Calculated properties

Compound & Space group & Case & Theory & Remark & Computed band gap [eV] & experiment \\
\hline
(1 1 0) tetragonal ZrHfCN surface & P4/mmm & 6.9 Å film & PBE & - & 0.00 & - \\
ordered AlIn$_{0.5}$Ga$_{0.5}$O$_{3}$ & R3, no. 146 & - & PBE & - & 2.88 & - \\
rhombohedral Sb$_2$Se$_2$Te & R$\bar{3}$m & - & PBE0@PBE & - & 0.85 & - \\
cubic Au$_3$W$_5$ & Im$\bar{3}$m & - & PBE & - & 0.00 & - \\
L12 Cu3Au & Pm-3m & (111) surface, 6.4 Å film & PBEsol & - & 0.00 & bulk Cu3Au (Pm-3m): band gap = 0 eV (a metal, no gap) \\
IrGe & Pnma & (001) surface, 12.5 Å film & r2SCAN & - & 0.00 & bulk IrGe (B13, MnP type, Pnma): band gap = 0 eV (a metal, no gap) \\
orthorhombic bismuth sulfide & - & - & r2SCAN & - & 1.74 & band gap = 1.3 eV (298 K) \\
Sn2S3Se & Cm & - & LDA (VWN) & - & 0.79 & - \\
spinel magnesium gallate & - & - & r2SCAN & - & 4.09 & - \\
orthorhombic SnZrHf$_2$O$_8$ & Immm & - & LAK & - & 3.51 & - \\
(1 1 0) L10 CuNi surface & - & 3.5 Å film & WC & - & 0.00 & - \\
tetragonal NiMnO$_2$ & P4/mmm & - & PBE & not the ground state & 0.00 & - \\
orthorhombic calcium plumbate & Pbam & - & PBE & - & 1.47 & band gap = 2.94 eV (orthorhombic, powder) \\
Janus SnSSe & - & nanosheet, 3 layers & HSE06@PBE & - & 1.26 & SnSSe (alloy, P-3m1): band gap = 1.59 eV (nanostructure, diffuse reflectance) \\
monoclinic B$_2$Nb$_2$SO$_7$ & Cm & - & PBE0@PBE & - & 3.14 & - \\
monoclinic SnGeO$_4$ & P2$_1$/c & - & PBE0@PBE & - & 2.66 & - \\